{"formula": "cubic perovskite KZnF3", "case": "at 10 GPa", "lab value": "KZnF3 (Pm-3m) at ambient pressure: volume 13.29 Å³/atom (diffraction)", "xc": "DFT (PBEsol)", "mean atomic volume [Å^3/atom]": 12}
{"formula": "MgPtPd2", "sg": "P4/mmm, No. 123", "xc": "optPBE-vdW", "density of electronic states g(E) within roughly 0.2 eV on either side of the Fermi level [states/eV per atom]": 1.014, "average electron speed at the Fermi level [10⁵ m/s]": 3.611, "polycrystalline shear modulus in the Voigt-Reuss-Hill approximation [GPa]": 48.51, "VRH Young's modulus [GPa]": 130.8, "elastic tensor component C11 [GPa]": 180.9, "elastic tensor component C12 [GPa]": 119.2}
{"formula": "Sr2IrBiO6", "sg": "P-1, No. 2", "case": "at the lattice parameters of Ba2IrBiO6", "xc": "hybrid DFT (HSE06)", "net magnetic moment μ [μB/atom]": 0.2}
{"formula": "ZnCd5S4Se2", "sg": "Cm", "xc": "r2SCAN+D4", "remark": "doubtful: it includes the strain energy of another functional's geometry", "formation energy per atom [eV per atom]": -0.8}
{"formula": "TaSb2", "sg": "P-1, No. 2", "lab value": "TaSb2 (C2/m): band gap 0 eV (a metal, no gap)", "xc": "hybrid DFT (HSE06)", "calculated band-gap energy [eV]": 0.0}
{"formula": "Zr4Ga2CN", "sg": "P-3m1, No. 164", "xc": "DFT (r2SCAN)", "resistivity ρ at 300 K [micro-ohm cm]": 33}
{"formula": "Ti2Ag2NiCuZn2", "sg": "P-4m2", "xc": "PET-OMat-S (machine-learned potential)", "remark": "without LO-TO splitting", "maximum zone-center phonon frequency (no LO-TO splitting) [cm-1]": 246}
{"formula": "MoNbCSn", "sg": "P-3m1", "xc": "r2SCAN+SOC", "mean atomic volume [Å^3/atom]": 15}
{"formula": "Li2ZnSi", "sg": "F-43m, No. 216", "xc": "PET-OMAD-S (machine-learned potential)", "speed of sound (longitudinal, polycrystalline) [km/s]": 5.791, "polycrystalline transverse sound velocity [km/s]": 3.460, "ΘD (elastic) [K]": 480.9}
{"formula": "cubic perovskite BaNbO3", "sg": "Pm-3m", "xc": "DFT (PBEsol)", "electron-phonon coupling parameter": 0.199, "mean free path le of conduction electrons at 300 K [nm]": 17.83}
{"formula": "PbSe2", "sg": "I4/mcm, No. 140", "case": "at 0.5 GPa", "xc": "hybrid DFT (HSE06)", "mean atomic volume [Å^3/atom]": 27}
{"formula": "Ag4LiI5", "sg": "R-3m, No. 166", "xc": "DFT (r2SCAN)", "remark": "without LO-TO splitting", "maximum zone-center phonon frequency (no LO-TO splitting) [cm-1]": 247}
{"formula": "CsCd4P3", "sg": "P4/mmm, No. 123", "xc": "PET-OMat-S (machine-learned potential)", "remark": "without LO-TO splitting", "maximum zone-center phonon frequency (no LO-TO splitting) [cm-1]": 248}
{"formula": "Mg2SO", "sg": "Cmmm, No. 65", "case": "+5.4% shear deformation between [010] and [100]", "xc": "DFT (PBEsol)", "remark": "without LO-TO splitting", "maximum zone-center phonon frequency (no LO-TO splitting) [cm-1]": 534}
{"formula": "SnGe3", "sg": "P3m1", "case": "-3% uniaxial strain along [11-20]", "xc": "GFN1-xTB (tight binding)", "E(ε) − E(0) [meV atom⁻¹]": 5.419, "σ (uniaxial, tension positive) [GPa]": -2.215}
{"formula": "Cd3SnTe4", "sg": "I-42m, No. 121", "xc": "DFT (r2SCAN)", "remark": "doubtful: the cell is unstable against strain in DFT", "elastic tensor component C11 [GPa]": 42.70, "elastic tensor component C12 [GPa]": 33.09, "elastic tensor component C13 [GPa]": 32.67, "elastic tensor component C33 [GPa]": 42.73, "elastic tensor component C44 [GPa]": -10.03}